Computed values

orthorhombic Al1 B4 Ni4 (Immm) by PBE → average volume per atom 8.8 Å³/atom
triclinic trivanadium pentoxide (V₃O₅) (P1̄) by r²SCAN+U → largest atomic magnetic moment 1.53 μ_B, μ_0M_s 0.71 T, lowest energy among non-FM spin configurations, referenced to FM 8 meV per magnetic atom; vs lab value: V3O5 (P2/c): ordered moment 1.28 μB (for V, 1.5 K, neutron powder diffraction)
Rh2Pd2AuIn6 (P4/mmm) by PBE → magnetization M 0.00 μ_B/atom
rhombohedral Ba2 Mn2 O8 Ra1 (R3̄m) by r2SCAN → formation energy -2.54 eV/atom
orthorhombic B2 Fe1 V3 (Pmm2) by r2SCAN → volumetric mass density 6.22 g/cm³, cohesion energy 5.77 eV/atom, DOS(EF) 0.466 per eV per atom
Cs2HfTe6 (R32) by HSE06 → calculated Eg 1.42 eV
MoF3 (R-3c) by r2SCAN → magnetization M 0.00 μ_B/atom
ScCo2Ga (Fm-3m) by r2SCAN → magnetization M 0.00 μ_B/atom; vs lab value: saturation moment per atom 0.125 μB (at 4.2 or 5 K)
huntite-type yttrium gallium borate by DD-r²SCANH with spin-orbit coupling → difference between the lowest direct and fundamental band gaps (E_dir − Eg) in DD-r2SCANH 0.28 eV
Ca4Pd3 (P6/mmm) by r2SCAN → formation energy -0.30 eV/atom
Hg2CdZnSe4 (I-42m) by r²SCAN+rVV10 → formation energy -0.50 eV/atom
tetragonal ordered In₀.₇₅Ga₀.₂₅P (I4̄2m) by r2SCAN → bulk elastic modulus 73 GPa